Calculated properties

According to PBEsol, cubic AlSb (#216) ((111) biaxial strain, ε = +1%) (remark: without LO-TO splitting) has a highest-frequency Γ mode without LO–TO splitting of 309 cm-1. In experiments on unstrained AlSb (F-43m), the highest zone-centre phonon is 319 cm⁻¹ (infrared reststrahlen reflectivity).
At the PBE level, CuPt-ordered Ga2PAs (R3m) (remark: without LO-TO splitting) shows a highest-frequency Γ mode without LO–TO splitting of 337 cm-1.
At the PBE level, tetragonal perovskite TiPbO3 (uniaxial strain ∥ [110]: -0.75%) (remark: without LO-TO splitting) shows a highest-frequency Γ mode without LO–TO splitting of 750 cm-1. As measured, unstrained TiPbO3 (tetragonal perovskite, P4mm) has a highest zone-centre phonon of 626.8 cm⁻¹ (ceramic, 300 K, unpolarised Raman).
At the vdW-DF level, YNi2P2 (I4/mmm) (remark: without LO-TO splitting) shows a highest-frequency Γ mode without LO–TO splitting of 363 cm-1.
According to PET-OMAD-S+D3(BJ) (machine-learned potential), 4H-SiC ((0001) biaxial strain, ε = -2.4%) (remark: without LO-TO splitting) has a highest-frequency Γ mode without LO–TO splitting of 949 cm-1. Experimentally, unstrained SiC (3C (zinc blende), F-43m) has a highest zone-centre phonon of 797.5 cm⁻¹ (292 K, FTIR reflectance).
According to MACE-MPA-0 (machine-learned potential), orthorhombic HfYNO2 (#51) (remark: without LO-TO splitting) has a highest-frequency Γ mode without LO–TO splitting of 913 cm-1.
According to PET-OMat-S (machine-learned potential), trigonal InBN2 (#156) (remark: without LO-TO splitting) has a highest-frequency Γ mode without LO–TO splitting of 1128 cm-1.
At the PBEsol level, wurtzite MgO (remark: without LO-TO splitting) shows a highest-frequency Γ mode without LO–TO splitting of 526 cm-1. In experiments on MgO (rocksalt, Fm-3m), the highest zone-centre phonon is 401 cm⁻¹ (powder, IR absorption).
At the GFN1-xTB (tight binding) level, monoclinic ordered W0.5Mo0.5SSe (#6) (remark: without LO-TO splitting) shows a highest-frequency Γ mode without LO–TO splitting of 388 cm-1.
At the PET-OMat-S (machine-learned potential) level, tetragonal Co2RhTa (#123) (remark: without LO-TO splitting) shows a highest-frequency Γ mode without LO–TO splitting of 246 cm-1.
At the PET-OMat-S (machine-learned potential) level, monoclinic HfSi5N8 (#6) (remark: without LO-TO splitting) shows a highest-frequency Γ mode without LO–TO splitting of 1079 cm-1.
According to PET-MAD-S 1.6 (machine-learned potential), SiGe (P-3m1) (remark: without LO-TO splitting) has a highest-frequency Γ mode without LO–TO splitting of 485 cm-1. Experiment gives Si0.5Ge0.5 (diamond-type random alloy, Fd-3m) a highest zone-centre phonon of 490 cm⁻¹ (film, 300 K, Raman scattering).
At the PBE+D3(BJ) level, trigonal ordered AlTe0.25Se0.5S0.25 (#156) (remark: without LO-TO splitting) shows a highest-frequency Γ mode without LO–TO splitting of 460 cm-1.
At the rigid-ion Morse (force field) level, K2NiF4-type TiSr2O4 (+1.5% (100) biaxial strain, out-of-plane dimension fixed) (remark: without LO-TO splitting) shows a highest-frequency Γ mode without LO–TO splitting of 675 cm-1. Measurements on unstrained TiSr2O4 (I4/mmm) find a highest zone-centre phonon of 578 cm⁻¹ (powder, Raman).
At the PET-OMat-S (machine-learned potential) level, WNb3 (P4/mmm) (remark: without LO-TO splitting) shows a highest-frequency Γ mode without LO–TO splitting of 237 cm-1.
According to PET-MAD-S 1.6 (machine-learned potential), trigonal GeAl2 (#164) (remark: without LO-TO splitting) has a highest-frequency Γ mode without LO–TO splitting of 275 cm-1.